r2SCAN+U run on Fe5Ti3O12 (P1) finished: other spins edge below the valence band top = 0.04 eV, other spins edge above the conduction band bottom = 0.00 eV
r2SCAN run on HfPtAu (I4mm, tetragonal) finished: colour CIELAB (L*) = 68, colour CIELAB (a*) = -2, colour CIELAB (b*) = -8, colour CIELAB (C*) = 8
r2SCAN+rVV10 run on Rb3AsSe4 (Pnma) finished: nearest neighbours (As–Se) = 2.32 Å, nearest neighbours (Rb–Se) = 3.34 Å
r2SCAN run on CuAu₂PS₄ (P1, triclinic) finished: gap slope with pressure = -141 meV/GPa, calculated gap slope with log volume = 4.13 eV, calculated least direct gap slope with log volume = 2.67 eV, hydrostatic bulk modulus = 29.2 GPa
r2SCAN run on Ce2PS (I41/amd) finished: net moment = 0.00 μB per atom
r2SCAN run on BaHfAu₂Ga₂ (P6̄m2, hexagonal) finished: shear modulus = 39.4 GPa, Young's modulus = 102 GPa, Poisson ratio = 0.29, density = 10.3 g/cm³, hydrostatic bulk modulus = 78.4 GPa, universal anisotropy index = 0.65
r2SCAN+rVV10 run on Ag₂AlGeTe₄ (Pmn2₁, orthorhombic) finished: states at the Fermi level = 0.21 per eV per atom
r2SCAN run on MgHf2ZrN4 (Imma) finished: interband ε2 (0.5 eV) = 23, interband ε2 (0.75 eV) = 5.6, interband ε2 (1 eV) = 2.4, interband ε2 (1.25 eV) = 3.9, interband ε2 (1.5 eV) = 4.3, interband ε2 (2 eV) = 2.6
r2SCAN run on V8Mo3 (C2/m) finished: mean Bader charge (V) = 0.35 e, mean Bader charge (Mo) = -0.95 e
r2SCAN+U+rVV10 run on NaPb₂MnCl₈ (P2/m, monoclinic) finished: plasma frequency = 1.47 eV, rms Fermi velocity = 3.44 ×10⁵ m/s, resistivity times mean free path = 79.5 ×10⁻¹⁶ Ω m², lowest plasma frequency = 0.44 eV, highest plasma frequency = 2.17 eV, resistivity times mean free path along best axis = 38.1 ×10⁻¹⁶ Ω m²
r2SCAN run on SrMgAu₂Al₂ (P3̄m1, trigonal) finished: states at the Fermi level per eV per atom of its element (Sr 4d) = 0.37, states at the Fermi level per eV per atom of its element (Au 5d) = 0.059, states at the Fermi level per eV per atom of its element (Al 3p) = 0.46
HSE06 run on BiNiO₃ (P2₁/m, monoclinic) finished: calculated band gap = 1.49 eV [experimental value: BiNiO3 (triclinic distorted perovskite, P-1): band gap 1.1 eV (powder, soft X-ray emission and absorption)]